We ran r2SCAN on LaPt₂Cu₃(0 0 1) surface (#65) (outermost layer a half layer of LaCu₂, subsurface Pt₂Cu) and found that its shift of the outer La atoms toward the vacuum, relative to the slab midplane is -0.40 Å and its shift of the outer Cu atoms toward the vacuum, relative to the slab midplane is -0.06 Å.
When the (101) surface of FePt4 (I4/m) (ending in half a plane of Fe over Pt) is calculated with r2SCAN, the vacuum work function is 4.9 eV.
We ran HSE06 on the point defect Siᵢ in Al₂Si₂O₇ (#15) and found that its (-/2-) CTL above the VBM is 5.76 eV and its (-/2-) CTL below the CBM is 1.42 eV.
When the (100) surface of AgIn2AsTe2 (I-4m2) (ending in AgIn2AsTe2 over AgIn2AsTe2, from the bulk band edges) is calculated with r2SCAN+rVV10, the ionization potential (IP) is 4.9 eV.
We ran r2SCAN on Lu₅Ru₂O₁₂(1 1 1̄) surface (#12) (outermost layer Lu, subsurface 2 O) and found that its on-site magnetic moment μ of the outermost Ru atoms is 0.43 μ_B.
When SrIr(1 1 0) surface (#63) (outermost layer Sr, subsurface Ir) is calculated with r2SCAN, the direction-averaged surface stress (tensile positive) is 1.6 N/m.
When the point defect In(Sr) in Sr₂In₂O₅ (#12) (in the growth that favours it most) is calculated with r2SCAN with HSE06 band edges (remark: further charges may be stable), the formation energy at the VBM for charge state +1 is -1.60 eV and the formation energy at the VBM for charge state -1 is 4.66 eV.
When post-perovskite CaRhO₃(1 0 0) surface (outermost layer CaRhO₃, subsurface CaRhO₃) is calculated with r2SCAN, the vacuum work function is 4.2 eV.
We ran HSE06 on YScS₃(1 2 1) surface (#62) (outermost layer S, subsurface 2 S, from the bulk band edges) and found that its ionization potential (IP) is 6.5 eV.
We ran r2SCAN with HSE06 band edges on the point defect N(O) in orthorhombic inverse perovskite Ca₃SiO (#62) (remark: Its formation energy is below zero at every Fermi level, so either the crystal takes up this defect in bulk, or a competing phase that would limit it isn't listed) and found that its (0/-) CTL above the VBM is 0.00 eV and its (0/-) CTL below the CBM is 0.61 eV.
We ran r2SCAN with HSE06 band edges on the point defect As(P) in ordered GaAs₀.₂₅P₀.₇₅ (#215) (in the growth that favours it most) and found that its defect formation energy E^f for a mid-gap Fermi level is -0.01 eV.
When the (10-11) surface of YRh4Ga2Al (R-3m) (ending in half a plane of Y over Rh) is calculated with r2SCAN, the shift of the outer Y atoms toward the vacuum, relative to the slab midplane is 0.07 Å.
We ran HSE06 on interstitial Si in 2H-SiC (P63mc) and found that its (4+/3+) CTL above the VBM is 0.07 eV, its (4+/3+) CTL below the CBM is 3.10 eV, its (3+/2+) CTL above the VBM is 0.89 eV, its (3+/2+) CTL below the CBM is 2.27 eV, its (2+/0) CTL above the VBM is 2.39 eV and its (2+/0) CTL below the CBM is 0.77 eV.
We ran r2SCAN with HSE06 band edges on the point defect V(O) in Ba₂WO₃F₄ (#9) (site 4a at 0.06 0.41 0.18, in the growth that favours it most) (remark: further charges may be stable) and found that its formation energy at the VBM for charge state +2 is -6.00 eV, its formation energy at the VBM for charge state +1 is -2.34 eV and its formation energy at the VBM for charge state 0 is 2.39 eV.
When YCrS₃(0 1 0) surface (#62) (outermost layer a half layer of Cr, subsurface S) is calculated with r2SCAN, the calculated surface band gap is 0.87 eV.
When the neutral point defect V(Sc) in Sc₃GaC (#221) (Sc-rich) is calculated with r2SCAN, the formation enthalpy is 4.3 eV.
When the point defect V(Mg) in Na₆MgS₄ (#186) (in the growth that favours it most) is calculated with r2SCAN with HSE06 band edges (remark: further charges may be stable), the formation energy at the VBM for charge state +4 is 0.51 eV, the formation energy at the VBM for charge state +3 is 0.43 eV, the formation energy at the VBM for charge state +2 is 0.31 eV, the formation energy at the VBM for charge state +1 is 1.36 eV, the formation energy at the VBM for charge state 0 is 2.15 eV and the formation energy at the VBM for charge state -1 is 3.64 eV.
When NiSi₃P₃(0 0 1) surface (#4) (outermost layer Si, subsurface SiP) is calculated with r2SCAN, the vacuum work function is 5.0 eV.
When ordered Ga₀.₅Al₀.₅F₂ (#12) is calculated with r2SCAN+rVV10, the area-normalized exfoliation energy is 16.3 meV/Å², the E_exf per atom is 34 meV atom⁻¹, the E_exf (unrelaxed layer) is 22.8 meV/Å² and the ionisation energy I of the free-standing layer is 6.55 eV.
When the point defect V(S) in ordered GeSe₀.₈₇₅S₀.₁₂₅ (#2) is calculated with r2SCAN+rVV10 with HSE06 band edges (remark: further charges may be stable), the unpaired-electron count n_unp at a net charge of +2 is 0.00, the unpaired-electron count n_unp at a net charge of 0 is 0.00, the unpaired-electron count n_unp at a net charge of -1 is 1 and the unpaired-electron count n_unp at a net charge of -2 is 0.00.
We ran r2SCAN+rVV10 on ZrHSeBr (#160) and found that its convex hull distance ΔE_hull is 0.0 meV atom⁻¹, its cohesive energy per atom is 4.46 eV per atom and its crystallographic density Dx is 5.46 g cm⁻³.
When the point defect V(Al) in BaSr₂AlO₄F (#140) is calculated with r2SCAN with HSE06 band edges, the (0/-) CTL above the VBM is 1.67 eV, the (0/-) CTL below the CBM is 4.45 eV, the (2-/3-) CTL above the VBM is 2.52 eV and the (2-/3-) CTL below the CBM is 3.59 eV.
We ran r2SCAN+U on the (11-1) surface of Cu2NiSiO5 (C2/m) (ending in Cu over O, from the bulk band edges) and found that its ionization potential (IP) is 6.6 eV.
Experiment gives SrGe4O9 (P321) a volume of 12.60 Å³/atom (293 K, diffraction). We ran r2SCAN on SrGe₄O₉ (#150) and found that its volume per atom is 13 Å³ per atom.
When Pd₄B(0 1 0) surface (#15) (outermost layer 2 Pd, subsurface B) is calculated with r2SCAN, the vacuum work function is 4.4 eV.
We ran r2SCAN+rVV10 with HSE06 band edges on Zr on Y's site in RbYS2 (R-3m) (remark: further charges may be stable) and found that its no-phonon line energy for hole trapping by the defect in charge state 0 is 2.51 eV, its relaxation energy for hole capture in charge state 0 is 0.37 eV, its avg. phonon energy (h⁺ capture at q = 0) is 35 meV, its Huang–Rhys factor (lower bound) for hole capture in the 0 charge state is 10.6, its classical activation energy for non-radiative capture of a hole by the defect with charge 0 is 3.12 eV and its emission peak energy for radiative hole capture in charge state 0 is 2.14 eV.
We ran HSE06 on zincblende magnesium selenide(1 1 0) surface (outermost layer MgSe, subsurface MgSe, from the bulk band edges) and found that its EA is 3.2 eV.
We ran r2SCAN on K₄SrU₃O₁₂(1 0 0) surface (#229) (outermost layer a half layer of K₄O₂, subsurface O) and found that its shift of the outer K atoms toward the vacuum, relative to the slab midplane is -0.06 Å and its shift of the outer O atoms toward the vacuum, relative to the slab midplane is -0.24 Å.
When Sc₆IrO₁₂(112̄0) surface (#148) (outermost layer Sc, subsurface O, from the bulk band edges) is calculated with r2SCAN, the ionization potential (IP) is 4.8 eV.
We ran r2SCAN with HSE06 band edges on the point defect V(O) in Sr₂ScGaO₅ (#46) (site 8c at 0.01 0.75 0.25) (remark: further charges may be stable) and found that its no-phonon line energy for hole trapping by the defect in charge state +1 is 3.04 eV, its relaxation energy for hole capture in charge state +1 is 1.03 eV, its avg. phonon energy (h⁺ capture at q = +1) is 55 meV, its Huang–Rhys factor (lower bound) for hole capture in the +1 charge state is 18.7, its classical activation energy for non-radiative capture of a hole by the defect with charge +1 is 0.97 eV and its emission peak energy for radiative hole capture in charge state +1 is 2.01 eV.
When the (0 0 1) face of tellurium(VI) oxide (TeO₃) (#52) (outermost layer a half layer of O, subsurface Te, from the bulk band edges) is calculated with r2SCAN, the ionization potential (IP) is 10.1 eV.
When Li on Sr's site in SrSeO4 (P21/c) is calculated with HSE06, the (+/-) CTL above the VBM is 1.15 eV and the (+/-) CTL below the CBM is 4.81 eV.